Experimentally, TiSe2 (P-3m1) has a volume of 21.80 Å³/atom (diffraction).
Task: estimate the r2SCAN0 result for 1T-TiSe₂.
Answer: V/N 23.3 Å³ per atom

When MnGdO3 (Pnma) is measured, the volume is 11.59 Å³/atom (diffraction).
Q: What does DFT (PBE) give for orthorhombic MnGdO₃ [Pnma]?
A: The V/N is 11.8 Å³ per atom.

Experimentally, KMnF3 (Pm-3m) has a volume of 14.70 Å³/atom (298 K, diffraction).
Q: What does r2SCAN+D4 give for cubic perovskite KMnF3 [Pm-3m]?
A: The V/N is 14.6 Å³ per atom.

As measured, Mg3P2O8 (P21/c) has a volume of 12.24 Å³/atom (296 K, diffraction).
Task: estimate the rVV10 result for farringtonite (Mg₃P₂O₈).
Answer: V/N 12.5 Å³ per atom

Q: What does HSE06+D3 give for A15 Nb3Al [Pm-3n]?
A: The V/N is 16.4 Å³ per atom.

In the lab, HgSb4S8 (C2/c) shows a volume of 24.06 Å³/atom (diffraction).
Task: estimate the DFT-LDA result for monoclinic HgSb₄S₈ [C2/c].
Answer: V/N 22.3 Å³ per atom

In the lab, UN (Fm-3m) shows a volume of 14.62 Å³/atom (diffraction).
Q: What does vdW-DF3-opt2 give for cubic UN [Fm3̄m]?
A: The V/N is 14.2 Å³ per atom.

In experiments on Ga2O3 (C2/m), the volume is 10.44 Å³/atom (273 K, diffraction).
Task: estimate the r2SCAN0 result for monoclinic Ga₂O₃.
Answer: V/N 10.3 Å³ per atom